Simulation summary

Formula	Space group	Method	Remark	Result	measured
BaMn2P2	I4/mmm	r2SCANh	-	G (polycrystalline average) 34.4 GPa; E<sub>iso</sub> 85.1 GPa; aggregate Poisson's ratio 0.239; elastic stiffness constant C<sub>11</sub> 127 GPa; elastic stiffness constant C<sub>12</sub> 13.2 GPa; elastic stiffness constant C<sub>13</sub> 29.7 GPa	-
YbTe	Fm-3m, #225	DFT-HSE06	-	G (polycrystalline average) 26.5 GPa; E<sub>iso</sub> 64.6 GPa; aggregate Poisson's ratio 0.217; elastic stiffness constant C<sub>11</sub> 92.6 GPa; elastic stiffness constant C<sub>12</sub> 10.9 GPa; elastic stiffness constant C<sub>13</sub> 10.9 GPa	-
CeAl<sub>2</sub>	Fd-3m, #227	optB86b-vdW	-	G (polycrystalline average) 49.0 GPa; E<sub>iso</sub> 121 GPa; aggregate Poisson's ratio 0.231; elastic stiffness constant C<sub>11</sub> 160 GPa; elastic stiffness constant C<sub>12</sub> 32.2 GPa; elastic stiffness constant C<sub>13</sub> 32.2 GPa	Poisson's ratio 0.168
L12 ZrRh3	Pm-3m	SCAN	-	G (polycrystalline average) 128 GPa; E<sub>iso</sub> 326 GPa; aggregate Poisson's ratio 0.272; elastic stiffness constant C<sub>11</sub> 362 GPa; elastic stiffness constant C<sub>12</sub> 177 GPa; elastic stiffness constant C<sub>13</sub> 177 GPa	-
Mg<sub>7</sub>Si<sub>4</sub>O<sub>14</sub>(OH)<sub>2</sub>	C2, #5	MS2	-	G (polycrystalline average) 94.5 GPa; E<sub>iso</sub> 233 GPa; aggregate Poisson's ratio 0.235	-
half-Heusler TiCoSb	F-43m	vdW-DF2	-	G (polycrystalline average) 59.2 GPa; E<sub>iso</sub> 152 GPa; aggregate Poisson's ratio 0.279; elastic stiffness constant C<sub>11</sub> 205 GPa; elastic stiffness constant C<sub>12</sub> 69.0 GPa; elastic stiffness constant C<sub>13</sub> 69.0 GPa	Young's modulus 196 GPa (half-Heusler, polycrystal, spark plasma sintered, PEM)
CuAs<sub>2</sub>O<sub>4</sub>	P4<sub>2</sub>/mbc, #135	HSE06+D3, on the crystal relaxed again in that	relaxed again to a volume 8% smaller than its ground state's	G (polycrystalline average) 18.2 GPa; E<sub>iso</sub> 47.7 GPa; aggregate Poisson's ratio 0.308; elastic stiffness constant C<sub>11</sub> 42.0 GPa; elastic stiffness constant C<sub>12</sub> 35.9 GPa; elastic stiffness constant C<sub>13</sub> 20.4 GPa	-
rhombohedral Bi	R-3m	B3LYP	-	G (polycrystalline average) 7.54 GPa; E<sub>iso</sub> 19.2 GPa; aggregate Poisson's ratio 0.271; elastic stiffness constant C<sub>11</sub> 55.7 GPa; elastic stiffness constant C<sub>12</sub> 16.6 GPa; elastic stiffness constant C<sub>13</sub> 10.4 GPa	shear modulus 12.5 GPa (rhombohedral), Young's modulus 31.9 GPa (isotropic), Poisson's ratio 0.33 (polycrystal, 295 K), C11 63.4 GPa (α-As type), C12 24.5 GPa (4.2 K, ultrasonic pulse echo), C13 24.7 GPa (single crystal, 295 K)
PbBrF	P4/nmm, #129	vdW-DF3-opt2	-	G (polycrystalline average) 18.7 GPa; E<sub>iso</sub> 49.7 GPa; aggregate Poisson's ratio 0.325; elastic stiffness constant C<sub>11</sub> 77.9 GPa; elastic stiffness constant C<sub>12</sub> 41.9 GPa; elastic stiffness constant C<sub>13</sub> 38.7 GPa	-
Ti<sub>2</sub>AlN	P6<sub>3</sub>/mmc, #194	r2SCANh	-	G (polycrystalline average) 136 GPa; E<sub>iso</sub> 324 GPa; aggregate Poisson's ratio 0.193; elastic stiffness constant C<sub>11</sub> 359 GPa; elastic stiffness constant C<sub>12</sub> 76.4 GPa; elastic stiffness constant C<sub>13</sub> 97.0 GPa	shear modulus 120 GPa (speed of sound), Young's modulus 285 GPa (polycrystal, resonant ultrasound spectroscopy), Poisson's ratio 0.18 (MAX phase, hexagonal)
tetragonal Cu₂CeSi₂	I4/mmm	r2SCAN+rVV10	-	G (polycrystalline average) 79.9 GPa; E<sub>iso</sub> 195 GPa; aggregate Poisson's ratio 0.223; elastic stiffness constant C<sub>11</sub> 222 GPa; elastic stiffness constant C<sub>12</sub> 49.2 GPa; elastic stiffness constant C<sub>13</sub> 77.9 GPa	-
BaMnF<sub>4</sub>	Cmc2<sub>1</sub>, #36	r2SCAN+U	-	G (polycrystalline average) 23.6 GPa; E<sub>iso</sub> 62.4 GPa; aggregate Poisson's ratio 0.320; elastic stiffness constant C<sub>11</sub> 143 GPa; elastic stiffness constant C<sub>12</sub> 39.6 GPa; elastic stiffness constant C<sub>13</sub> 59.1 GPa	-
Zr<sub>2</sub>SnC MAX phase	-	r2SCAN0	-	G (polycrystalline average) 89.1 GPa; E<sub>iso</sub> 221 GPa; aggregate Poisson's ratio 0.239; elastic stiffness constant C<sub>11</sub> 241 GPa; elastic stiffness constant C<sub>12</sub> 74.5 GPa; elastic stiffness constant C<sub>13</sub> 97.3 GPa	Young's modulus 178 GPa
Ru	-	DFT-PBE	-	G (polycrystalline average) 196 GPa; E<sub>iso</sub> 486 GPa; aggregate Poisson's ratio 0.242; elastic stiffness constant C<sub>11</sub> 568 GPa; elastic stiffness constant C<sub>12</sub> 183 GPa; elastic stiffness constant C<sub>13</sub> 171 GPa	shear modulus 172.6 GPa, Young's modulus 410 GPa (293 K), Poisson's ratio 0.25 (hcp, 298 K, annealed), C11 562.6 GPa (hcp), C12 188 GPa (hexagonal, single crystal, 298 K), C13 168 GPa (hcp, 300 K)
CaB<sub>3</sub>O<sub>3</sub>(OH)<sub>5</sub>·4H<sub>2</sub>O	P2<sub>1</sub>/c, #14	vdW-DF3-opt2	it relaxed far from the starting structure	G (polycrystalline average) 16.7 GPa; E<sub>iso</sub> 43.4 GPa; aggregate Poisson's ratio 0.298; elastic stiffness constant C<sub>11</sub> 66.2 GPa; elastic stiffness constant C<sub>12</sub> 21.7 GPa; elastic stiffness constant C<sub>13</sub> 21.2 GPa	-
K<sub>2</sub>Mg(CO<sub>3</sub>)<sub>2</sub>	R-3m, #166	r2SCAN0	-	G (polycrystalline average) 29.4 GPa; E<sub>iso</sub> 76.8 GPa; aggregate Poisson's ratio 0.306; elastic stiffness constant C<sub>11</sub> 186 GPa; elastic stiffness constant C<sub>12</sub> 56.9 GPa; elastic stiffness constant C<sub>13</sub> 32.2 GPa	-
B2 FeAl	-	vdW-DF2	-	G (polycrystalline average) 83.4 GPa; E<sub>iso</sub> 213 GPa; aggregate Poisson's ratio 0.278; elastic stiffness constant C<sub>11</sub> 226 GPa; elastic stiffness constant C<sub>12</sub> 127 GPa; elastic stiffness constant C<sub>13</sub> 127 GPa	Young's modulus 260 GPa
alpha-Fe<sub>2</sub>O<sub>3</sub>	-	PBE+U	-	G (polycrystalline average) 78.2 GPa; E<sub>iso</sub> 206 GPa; aggregate Poisson's ratio 0.317; elastic stiffness constant C<sub>11</sub> 313 GPa; elastic stiffness constant C<sub>12</sub> 149 GPa; elastic stiffness constant C<sub>13</sub> 123 GPa	shear modulus 91 GPa (hematite, 298 K, isotropic average), Young's modulus 275 GPa (hematite), Poisson's ratio 0.308 (hematite, polycrystal, 298 K, ultrasonic interferometry), C11 355.9 GPa (single crystal, 298 K, ultrasonic)
rock-salt RbCl	-	r2SCAN+D3	-	G (polycrystalline average) 8.62 GPa; E<sub>iso</sub> 22.3 GPa; aggregate Poisson's ratio 0.294; elastic stiffness constant C<sub>11</sub> 44.8 GPa; elastic stiffness constant C<sub>12</sub> 4.6 GPa; elastic stiffness constant C<sub>13</sub> 4.6 GPa	shear modulus 7.63 GPa, Young's modulus 19.73 GPa (NaCl structure, polycrystal, 298 K, Voigt-Reuss-Hill average of single-crystal constants, from single-crystal elastic constants), Poisson's ratio 0.295 (rock salt, 298 K, Hill average of single-crystal elastic constants, ultrasonic pulse), C11 36.3 GPa (rock salt, single crystal), C12 6.2 GPa (rock salt, single crystal)
D03 Fe3Ga	Fm-3m	MS2	-	G (polycrystalline average) 91.7 GPa; E<sub>iso</sub> 232 GPa; aggregate Poisson's ratio 0.264; elastic stiffness constant C<sub>11</sub> 225 GPa; elastic stiffness constant C<sub>12</sub> 133 GPa; elastic stiffness constant C<sub>13</sub> 133 GPa	-
AuIn2	Fm-3m	r2SCAN+D3	-	G (polycrystalline average) 23.4 GPa; E<sub>iso</sub> 63.6 GPa; aggregate Poisson's ratio 0.359; elastic stiffness constant C<sub>11</sub> 101 GPa; elastic stiffness constant C<sub>12</sub> 62.2 GPa; elastic stiffness constant C<sub>13</sub> 62.2 GPa	-
chalcopyrite CuGaTe<sub>2</sub>	-	r2SCAN0	-	G (polycrystalline average) 29.0 GPa; E<sub>iso</sub> 74.2 GPa; aggregate Poisson's ratio 0.278; elastic stiffness constant C<sub>11</sub> 80.5 GPa; elastic stiffness constant C<sub>12</sub> 42.0 GPa; elastic stiffness constant C<sub>13</sub> 43.5 GPa	Young's modulus 60.4 GPa (chalcopyrite, ultrasound)
Ta<sub>4</sub>AlC<sub>3</sub> MAX phase	-	B3LYP	-	G (polycrystalline average) 145 GPa; E<sub>iso</sub> 363 GPa; aggregate Poisson's ratio 0.248; elastic stiffness constant C<sub>11</sub> 464 GPa; elastic stiffness constant C<sub>12</sub> 141 GPa; elastic stiffness constant C<sub>13</sub> 129 GPa	shear modulus 132 GPa (β, 413 MAX phase), Young's modulus 324 GPa (β, 413 MAX phase), Poisson's ratio 0.23 (β)
Ba	Im-3m	vdW-DF3-opt2	-	G (polycrystalline average) 6.13 GPa; E<sub>iso</sub> 15.2 GPa; aggregate Poisson's ratio 0.237; elastic stiffness constant C<sub>11</sub> 12.9 GPa; elastic stiffness constant C<sub>12</sub> 8.0 GPa; elastic stiffness constant C<sub>13</sub> 8.0 GPa	shear modulus 4.86 GPa (A2, 298 K), Young's modulus 12.4 GPa (bcc), Poisson's ratio 0.28 (bcc, polycrystal, derived from measured elastic moduli), C11 12.6 GPa (single crystal), C12 8 GPa (single crystal)